Simulation summary

1. hexagonal Ru4SiGe in P-6m2, #187: PET-OMat-S (machine-learned potential) V/N 13.8 Å³/atom
2. TaN in P63mc: GGA-PBEsol softest optical mode frequency at q = 0 (negative if unstable) 79.39 1/cm
3. tetragonal ScZnAlC2 in P-4m2, #115, 12 GPa: GGA-PBEsol volume change -7.807 %
4. cubic FeNi7 in Fm-3m, #225: MACE-MPA-0 (machine-learned potential) V/N 11.0 Å³/atom
5. rhombohedral Fe5Ni3Pt2 in R-3m, #166: GGA-PBE total magnetic moment per atom 1.74 μ_B/atom
6. 2H-niobium(IV) telluride: rev-vdW-DF2 density of electronic states g(E) within roughly 0.2 eV on either side of the Fermi level 1.044 states/eV per atom
7. Rb4TiPtBr12 in P-3m1, +1.6% biaxial strain in the (0001) plane: CHGNet 0.3.0+D3(BJ) (machine-learned potential) E(ε) − E(0) 1.412 meV/atom, ⟨σ∥⟩ (tension positive) 0.441 GPa
8. monoclinic Pb4Hg4S7Se in Cm, #8, in the Pb4Cd4S7Se lattice: HSE06@PBE calculated direct band gap 1.816 eV
9. cubic dirubidium sulfide, 3 GPa: PBE+D3(BJ) (remark: without LO-TO splitting) highest-frequency Γ mode without LO–TO splitting 188 1/cm
10. ReTe2 in R3m: rev-vdW-DF2 V/N 26.0 Å³/atom
11. BiSbI6, sheet, +1.6% biaxial strain in its plane: GGA-PBEsol avg. NN distance rNN 3.027 angstrom, out-of-plane distance between the outermost atoms 3.545 angstrom, shortest I–neighbor distance in the first coordination shell 3.020 angstrom, maximum first-shell I–neighbour separation r_max 3.079 angstrom
12. MgMn4O8 in F-43m: GGA-PBE calculated bandgap 0.00 eV
13. alpha-cristobalite-like carbon dioxide: PET-OMat-S+D3(BJ) (machine-learned potential) elastic stiffness constant C44 196.9 GPa, ν (Hill average) 0.095, longitudinal sound speed in the polycrystalline material 10.14 km/s, S-wave velocity of the polycrystalline material 6.783 km/s, Debye temperature ΘD from the average sound velocity 1119 K; vs experimental value: CO2 (Pa-3): Poisson's ratio = 0.26 (80 K), longitudinal speed of sound = 2.9 km/s (80 K, sound velocity measurement by Yamashita and Kato), transverse speed of sound = 1.65 km/s (80 K, sound velocity measurement by Yamashita and Kato); CO2 (solid, Pa-3): Debye temperature = 140 K (calorimetric, from low-temperature heat capacity)
14. hexagonal TaTi2C2Si in P-6m2, #187, +1.6% axial strain in the [11-20] direction: WC density of electronic states g(E) within roughly 0.4 eV on either side of the Fermi level 0.360 states/eV per atom
15. orthorhombic Sr2PdO3 in Immm, #71, +1% axial strain in the [001] direction: HSE06@PBE calculated direct band gap 2.331 eV
16. tetragonal TiWO5 in I4mm, #107: DFT-LDA (remark: doubtful) directional harmonic mean hole mass ⟨1/mh*⟩⁻¹ 1.406 m0
17. cubic perovskite potassium trifluoronickelate in Pm-3m, #221: vdW-DF-cx total magnetic moment per atom 0.00 μ_B/atom
18. polar orthorhombic zirconium(IV) oxide, +2.25% axial strain in the [001] direction: GGA-PBE unit cell dimension a 5.304 angstrom, unit-cell parameter b 5.066 angstrom, c-axis length 5.244 angstrom, volumetric mass density 5.808 g/cm³, avg. NN distance rNN 2.077 angstrom, shortest Zr–neighbor distance in the first coordination shell 2.043 angstrom; vs experimental value: ZrO2 (Pca21): a = 5.26, b = 5.068, c = 5.077 Å (diffraction, on the paper's own axes); unstrained ZrO2 (α, monoclinic, P21/c): density = 5.68 g/cm³ (293 K)
19. ZrS2 in P21/c, +1.5% uniaxial strain along [001]: GGA-PBE electron effective mass m* 0.56 m0
20. orthorhombic CsLuSeTe in Pmm2, #25: GGA-PBE (remark: doubtful) directional harmonic mean hole mass ⟨1/mh*⟩⁻¹ 0.931 m0
21. orthorhombic Cs2OsCl3Br3 in Fmm2, #42: r²SCAN total magnetic moment per atom 0.22 μ_B/atom
22. AgInBi in Imm2, +1% uniaxial strain along [010]: r²SCAN V/N 25.2 Å³/atom
23. SnGe2C3 in Cc, P1 order: PET-MAD-S 1.6 (machine-learned potential) bulk modulus K 163 GPa
24. hexagonal La2O3 in P-3m1: MACE-MPA-0 (machine-learned potential) V/N 16.5 Å³/atom; vs experimental value: La2O3 (Ia-3): volume = 18.62 Å³/atom (diffraction)